Calculated properties

| crystal | space group | system | functional | remark | result | experiment |
|---|---|---|---|---|---|---|
| MgYAg₂Si₂ | P3̄m1 | - | PET-OMat-S (machine-learned potential) | - | formation energy -0.33 eV atom⁻¹ | - |
| NaFeO6I | P312 | - | PBEsol | without LO-TO splitting | highest Γ-point phonon frequency 679 cm-1 | - |
| ordered Ca₀.₅Sr₀.₅F | R3̄m | - | HSE06 | - | N(E) within ~0.2 eV of EF 0.317 states/eV per atom; mean Fermi velocity ⟨vF⟩ 2.891 10⁵ m/s; polycrystalline shear modulus in the Voigt-Reuss-Hill approximation 15.00 GPa; modulus of elasticity (Hill average) 40.04 GPa; c11 58.12 GPa; c12 37.67 GPa | - |
| CoRhF6 | R-3 | - | r2SCAN | - | formation energy -1.98 eV atom⁻¹ | - |
| ZrB | Cmcm | - | LDA | - | calculated E_gap 0.00 eV | ZrB (cubic, Fm-3m): band gap = 0 eV (a metal, no gap) |
| Pb₃SnO | Pm3̄m | - | PBEsol | - | Voigt-Reuss-Hill Poisson ratio ν_VRH 0.340; polycrystalline P-wave velocity 3.026 km s⁻¹; transverse sound velocity vt of the polycrystalline aggregate 1.490 km s⁻¹; Debye temperature ΘD from the average sound velocity 170.6 K | - |
| ordered Sn₀.₃₇₅Si₀.₁₂₅Ge₀.₅ | Amm2 | (100) biaxial strain, ε = +1% | r2SCAN | without LO-TO splitting | highest Γ-point phonon frequency 337 cm-1 | - |
| EuGe2-type calcium disilicide | - | - | r2SCAN | - | mean atomic volume 21.4 Å^3/atom | volume = 22.25 Å³/atom (diffraction) |
| ordered WSe₁.₂₅Te₀.₇₅ | P3m1 | under uniaxial strain of +2% in the [11̄00] direction | rVV10 | without LO-TO splitting | highest Γ-point phonon frequency 277 cm-1 | - |
| Ag₈In | I4/mmm | - | r2SCAN | - | formation energy -0.02 eV atom⁻¹ | - |
| IrSbTe | Pmn2₁ | - | HISS | - | mean atomic volume 22.6 Å^3/atom | - |
| bismuthyl fluoride | R3̄m | same cell size and shape as ErOF | MACE-MPA-0+D3(BJ) (machine-learned potential) | - | frequency of the lowest Γ-point optical mode (negative values denote imaginary frequencies) 66.32 cm-1 | - |
| stannic sulfide | R3̄m | - | optB88-vdW | - | frequency of the lowest Γ-point optical mode (negative values denote imaginary frequencies) 26.20 cm-1 | - |
| Nb10SnPb | C2/m | -1.5% uniaxial strain along [100] | PBEsol | without LO-TO splitting | highest Γ-point phonon frequency 252 cm-1 | - |
| GaRhF₆ | R3̄ | - | rev-vdW-DF2 | - | formation energy -2.05 eV atom⁻¹ | - |
| CIN | R3m | at 2 GPa | vdW-DF2 | - | frequency of the lowest Γ-point optical mode (negative values denote imaginary frequencies) 151.8 cm-1 | - |
| VRu₂Zn | P4/mmm | under uniaxial strain of -1.5% in the [110] direction | vdW-DF-cx | - | mean atomic volume 13.1 Å^3/atom | - |
| WSTe | R3m | at 4.5 GPa | HSE06+D3(BJ) | - | calculated minimum direct energy gap 1.989 eV | - |
| Ga₇PAs₆ | R3m | - | PBEsol | - | frequency of the lowest Γ-point optical mode (negative values denote imaginary frequencies) 35.09 cm-1; orientation-averaged phonon thermal conductivity at room temperature 28.57 W m⁻¹ K⁻¹; κ_lat ⊥ c at room temperature 30.19 W m⁻¹ K⁻¹; lattice thermal conductivity in the c direction at room temperature 25.31 W m⁻¹ K⁻¹; average lattice thermal conductivity of the isotopically pure crystal at room temperature 29.07 W m⁻¹ K⁻¹ | - |
| Ca₂AuN | R3̄m | - | r2SCAN | - | mean atomic volume 20.3 Å^3/atom | Ca2AuN (Cmcm): volume = 19.89 Å³/atom (diffraction) |
| TiIrSi₂ | Pmc2₁ | - | LDA | - | formation energy -0.58 eV atom⁻¹ | - |
| Cu₂IrGa | P4/mmm | - | PBEsol | without LO-TO splitting | highest Γ-point phonon frequency 240 cm-1 | - |
| CaCuTeF | P4/nmm | (001) biaxial strain, ε = -0.75% | r2SCAN | - | mean atomic volume 18.7 Å^3/atom | - |
| La6LuScO2 | Fm-3m | +0.5% biaxial strain in the (001) plane | WC | - | N(E) within ~0.2 eV of EF 0.910 states/eV per atom | - |
| Lu₂SSeH₂ | P3̄m1 | - | r2SCAN | - | formation energy -1.60 eV atom⁻¹ | - |
| B20 ruthenium monosilicide | - | (111) biaxial strain, ε = -1% | r2SCAN | without LO-TO splitting | highest Γ-point phonon frequency 458 cm-1 | - |
| In₅Ga₂As₃Bi₄ | R3m | - | AM05 | - | formation energy -0.04 eV atom⁻¹ | - |
| L21 TiCo₂Sn | - | - | RPA@PBEsol | doubtful: it includes the strain energy of another functional's geometry | formation energy -0.39 eV atom⁻¹ | formation enthalpy = -154 kJ/mol (powder, 298 K, high-temperature direct synthesis calorimetry) |
| Cs₂KCuF₆ double perovskite | - | - | LDA | - | mean atomic volume 16.4 Å^3/atom | - |
| ordered K₀.₅Rb₀.₅LiS | P4mm | - | PBEsol | - | frequency of the lowest Γ-point optical mode (negative values denote imaginary frequencies) 90.38 cm-1; orientation-averaged phonon thermal conductivity at room temperature 2.050 W m⁻¹ K⁻¹; κ_lat ⊥ c at room temperature 2.482 W m⁻¹ K⁻¹; lattice thermal conductivity in the c direction at room temperature 1.185 W m⁻¹ K⁻¹; average lattice thermal conductivity of the isotopically pure crystal at room temperature 2.072 W m⁻¹ K⁻¹ | - |
| PtSiS3 | C2/m | - | PBEsol | doubtful: it includes the strain energy of another functional's geometry | formation energy -0.56 eV atom⁻¹ | - |
| ScTi₅W₂Zn₄ | I4/mmm | - | PET-OMat-S (machine-learned potential) | doubtful: the cell and its end members may not have kept one structure | excess enthalpy over a mechanical mixture of P4/mmm Ti₃WZn₂ and P4/mmm Sc₃WZn₂ -29.85 meV per atom | - |